Calculated properties

In the lab, CdIn2O4 (Fd-3m) shows a = 9.167 Å (spinel). We ran PBEsol on spinel CdIn2O4 and found that its lattice constant a is 9.191 Å. We ran r²SCAN on La replacing Ba in BaCaCdAs2 [Cmc21, #36] (1 out of 6) and found that its lattice constant a is 4.450 Å, its lattice constant b is 17.68 Å, its lattice constant c is 7.123 Å, its mean distance from the doped site to its 5 nearest neighbours is 3.190 Å and its change in volume per atom is -1.608 %. We ran r2SCAN+rVV10 on Hf2ZrS2Se4 [P3m1, #156] and found that its lattice constant a is 3.727 Å and its lattice constant c is 18.27 Å. We ran r²SCAN on Al substituting for Si in MgScAu2Si2 [Amm2] (1 in 8) and found that its lattice constant a is 6.860 Å, its lattice constant b is 4.217 Å, its lattice constant c is 7.301 Å, its mean distance from the doped site to its 7 nearest neighbours is 2.737 Å and its change in volume per atom is 0.653 %. We ran r²SCAN on Mo replacing Sn in A15 Nb3Sn [Pm-3n, #223] (1 out of 8) and found that its lattice constant a is 5.289 Å, its mean distance from the doped site to its 12 nearest neighbours is 2.912 Å and its change in volume per atom is -0.859 %. We ran r²SCAN on Cr replacing Ti in L12 TiPt3 [Pm-3m, #221] (1 out of 8) and found that its lattice constant a is 3.919 Å, its mean distance from the doped site to its 12 nearest neighbours is 2.794 Å and its change in volume per atom is -0.138 %. When Ag substituting for Sn in Cu2HgSnS4 [I-42m] (1 in 5) is calculated with r²SCAN, the lattice constant a is 5.545 Å, the lattice constant c is 11.03 Å, the mean distance from the doped site to its 4 nearest neighbours is 2.482 Å and the change in volume per atom is -0.666 %. When BaAgBi [P-6m2] is calculated with r²SCAN, the lattice constant a is 4.933 Å and the lattice constant c is 4.832 Å. When Ni replacing Co (site 1 of 2) in Mn2IrCo2PtAl2 [P-4m2, #115] (1 out of 8) is calculated with PBEsol, the lattice constant a is 4.154 Å, the lattice constant c is 5.889 Å, the mean distance from the doped site to its 8 nearest neighbours is 2.548 Å and the change in volume per atom is 0.387 %. When vanadium replacing Si in HP3-SiS2 (1 out of 8) is calculated with HSE06, the lattice constant a is 5.589 Å, the lattice constant c is 8.843 Å, the mean distance from the doped site to its 4 nearest neighbours is 2.207 Å and the change in volume per atom is 1.867 %. We ran r²SCAN on In2Al2NP3 [Pmm2] and found that its lattice constant a is 3.887 Å, its lattice constant b is 7.671 Å and its lattice constant c is 5.354 Å. Experimentally, CuGaO2 (Pna21) has a = 5.46, b = 6.61, c = 5.274 Å (293 K, diffraction, on the paper's own axes). When beta-CuGaO2 is calculated with r²SCAN, the lattice constant a is 5.348 Å, the lattice constant b is 6.492 Å and the lattice constant c is 5.423 Å. We ran r²SCAN on Ga substituting for Si (site 1 of 3) in Ge2Si3 [Imma] (8.33% Ga) and found that its lattice constant a is 3.906 Å, its lattice constant b is 3.901 Å, its lattice constant c is 27.89 Å, its mean distance from the doped site to its 4 nearest neighbours is 2.419 Å and its change in volume per atom is 0.762 %. When CsKIn2I4 [P2/m, #10] is calculated with HSE06, the lattice constant a is 8.921 Å, the lattice constant b is 5.148 Å and the lattice constant c is 8.941 Å. We ran r2SCAN+D3(BJ) on Cl substituting for S (next to 2 Hf and 1 Sn) in HfSnS4 [C2/m] (1 in 24) and found that its lattice constant a is 12.10 Å, its lattice constant b is 3.626 Å, its lattice constant c is 6.445 Å, its mean distance from the doped site to its 3 nearest neighbours is 2.763 Å and its change in volume per atom is 0.746 %. When MgY2Au [P4/mmm] is calculated with r²SCAN, the lattice constant a is 3.690 Å, the lattice constant c is 7.375 Å, the density is 6.600 g/cm³, the mean distance to the nearest neighbour is 3.153 Å and the shortest distance between two atoms is 3.108 Å. When Pb2Bi2S3Po2 [P-3m1, #164] is calculated with r2SCAN+rVV10, the lattice constant a is 4.273 Å and the lattice constant c is 17.02 Å. We ran r²SCAN on Zr replacing Ti in TiPdSi [P-62m, #189] (1 out of 9) and found that its lattice constant a is 6.442 Å, its lattice constant c is 3.752 Å, its mean distance from the doped site to its 11 nearest neighbours is 2.862 Å and its change in volume per atom is 1.370 %. When Se replacing S (site 1 of 2) in Cd2OS [Cm, #8] (dopant: Se, 25%) is calculated with HSE06, the lattice constant a is 12.93 Å, the lattice constant b is 3.901 Å, the lattice constant c is 6.657 Å, the mean distance from the doped site to its 4 nearest neighbours is 2.618 Å and the change in volume per atom is 1.460 %. When Re replacing Mo in ZrWMo2S8 [P-6m2, #187] (1 out of 6) is calculated with r2SCAN+rVV10, the lattice constant a is 3.268 Å, the lattice constant c is 24.69 Å, the mean distance from the doped site to its 6 nearest neighbours is 2.394 Å and the change in volume per atom is -0.267 %. We ran PBEsol on Bi replacing Sb in Al5NAs3Sb [P1, #1] (1 out of 4) and found that its lattice constant a is 3.872 Å, its lattice constant b is 5.418 Å, its lattice constant c is 10.41 Å, its mean distance from the doped site to its 4 nearest neighbours is 2.685 Å and its change in volume per atom is 0.346 %. We ran r²SCAN on Ga2Al2P3Sb [C2, #5] and found that its lattice constant a is 12.57 Å, its lattice constant b is 5.635 Å and its lattice constant c is 5.633 Å. When Nb3GaC2 [P63/mmc, #194] is calculated with r²SCAN, the lattice constant a is 3.121 Å and the lattice constant c is 18.97 Å. We ran r2SCAN+D3(BJ) on As replacing Te (site 5 of 5) in Hf3STe5 [P3m1, #156] (1 out of 20) and found that its lattice constant a is 3.890 Å, its lattice constant c is 19.77 Å, its mean distance from the doped site to its 3 nearest neighbours is 2.666 Å and its change in volume per atom is -1.720 %.